Simulation summary

formula; symmetry; case; method; remark; volume [Å³/atom]; lab value
orthorhombic Si2CSn; Fmm2; -1% uniaxial strain parallel to [001]; rev-vdW-DF2; -; 19.0; -
Ruddlesden-Popper distrontium titanate; I4/mmm; -1% (001) biaxial strain; r2SCAN; -; 13.5; unstrained Sr2TiO4 (I4/mmm): volume 13.58 Å³/atom (diffraction)
cubic TiZn3; Fm-3m; -; rev-vdW-DF2; -; 14.6; TiZn3 (Pm-3m): volume 15.20 Å³/atom (diffraction)
Ti2Li; I4/mmm; -; LDA; -; 16.8; -
wurtzite ZnTe; P63mc; -; PBE; -; 29.3; volume 27.59 Å³/atom (diffraction)
cubic NbV; Pm-3m; -; LDA; -; 14.9; -
antifluorite disodium selenide; -; +2% (001) biaxial strain; SevenNet-0 (machine-learned potential); -; 28.0; unstrained Na2Se (Fm-3m): volume 26.31 Å³/atom (diffraction)
MgCdSe2; R-3m; -; PBEsol; -; 21.4; -
tetragonal Al2BSb3; I-4m2; -; PET-OMat-S (machine-learned potential); -; 26.1; -
HgTe; F-43m; -; PBE; -; 36.8; volume 33.70 Å³/atom (diffraction)
trigonal Zr2CN; P-3m1; -; r2SCAN; -; 12.6; -
marcasite-type iron diselenide; Pnnm; -; PET-OMat-S (machine-learned potential); -; 16.6; volume 16.58 Å³/atom (diffraction)
Al; Fm-3m; -0.5% uniaxial strain along [110]; MEAM (force field); -; 16.5; unstrained Al (Fm-3m): volume 16.60 Å³/atom (diffraction)
hexagonal-diamond germanium; P63/mmc; -; PET-OMat-S (machine-learned potential); -; 24.0; Ge (Fd-3m): volume 22.64 Å³/atom (298 K, diffraction)
rock-salt CaTe; Fm-3m; -; SevenNet-0+D3(BJ) (machine-learned potential); -; 31.3; volume 31.93 Å³/atom (diffraction)
rhombohedral sodium indate; R-3m; +2.4% (0001) biaxial strain; SevenNet-l3i5 (machine-learned potential); -; 13.4; -
delafossite YCuO2; R-3m; -; PBEsol; doubtful: it relaxed to a cell whose proportions differ from the given one's by over 8%; 15.1; -
hexagonal trisodium antimonide; -; -; r2SCAN; -; 29.1; volume 29.48 Å³/atom (diffraction)
rhombohedral calcium carbodiimide; R-3m; +1.6% (0001) biaxial strain; r2SCAN; -; 14.9; unstrained CaCN2 (R-3m): volume 14.54 Å³/atom (diffraction)
cubic Sr4SeO3; Pm-3m; -; WC; -; 20.8; -
ceria (ceric oxide); -; -2% (001) biaxial strain; LAK; -; 13.4; unstrained CeO2 (Fm-3m): volume 13.19 Å³/atom (295 K, diffraction)
hexagonal PdBi; P63/mmc; -; PBEsol; -; 22.1; volume 22.04 Å³/atom (diffraction)
B2 NiAl; Pm-3m; -; EAM (force field); -; 11.4; volume 11.96 Å³/atom (diffraction)
zinc monoxide; -; at 2 GPa; Tersoff (force field); -; 11.6; ZnO (P63mc) at ambient pressure: volume 11.90 Å³/atom (293 K, diffraction)